Simulation summary

According to DFT (LDA), 4H-Ag(0001) (space group No. 194) (thickness t = 7.0 Å) (remark: doubtful: the k-mesh, or the interpolation on it, may be too coarse) has a work function of 4.97 eV. As measured, Ag (Fm-3m) has a work function of 4.74 eV.
According to DFT-PBEsol, CNTi2(010) (space group No. 59) (thickness t = 8.5 Å) has a work function of 3.54 eV.
According to RPBE, MoSi4W(100) (space group No. 12) (thickness t = 3.9 Å) has a work function of 4.35 eV.
According to DFT (LDA), the (110) surface of Hf2TaNbC4 (space group P4/mmm) (11.4 Å film) has a work function of 3.87 eV.
At the DFT-PBEsol level, a substitutional B atom (B_{C}) in a sheet of C (doped with 12.5% boron) shows a work function of 5.50 eV.
At the DFT-PBEsol level, OSTi2(010) (space group No. 44) (thickness t = 9.2 Å) shows a work function of 3.67 eV.
According to DFT-PBE, the (11-20) surface of delafossite PdCoO2 (space group R-3m) (5.6 Å film) has a work function of 4.58 eV. Measurements on PdCoO2 (R-3m) find a work function of 7.8 eV (single crystal, (0001) face, scanning tunnelling microscopy).
According to PBE+D3(BJ), a sheet of Mo3ReS8 (space group No. 6) (layer count 2) (remark: doubtful) has a work function of 4.16 eV.
According to rev-vdW-DF2, a sheet of β-MoTe2 (layer count 3) has a work function of 4.50 eV. In experiments on MoTe2 (1T' (monoclinic), P21/m), the work function is 4.5 eV (film, UPS).
According to DFT-PBEsol, Co2GeSi(001) (space group No. 4) (thickness t = 13.5 Å) has a work function of 4.57 eV.
According to DFT-PBEsol, PRh2(111) (space group No. 225) (thickness t = 15.8 Å) has a work function of 4.79 eV.
According to DFT (r2SCAN), Pd4S(001) (space group No. 114) (thickness t = 11.1 Å) has a work function of 4.69 eV.
According to DFT-PBE, a (001) film of Pb (about 7 Å thick, with Bi for the outermost Pb) has a work function of 4.50 eV.
At the DFT (LDA) level, the (11-20) surface of Ni2PAs (space group P-6m2) (5.2 Å film) shows a work function of 5.06 eV.
At the DFT-PBEsol level, a (111) film of HfIr3 (slab thickness of about 9 Å) shows a work function of 4.91 eV.
At the rev-vdW-DF2 level, a sheet of 3R-NbSe2 (space group R3m) (2 layers) shows a work function of 5.76 eV. Measurements on NbSe2 (P63/mmc) find a work function of 5.9 eV.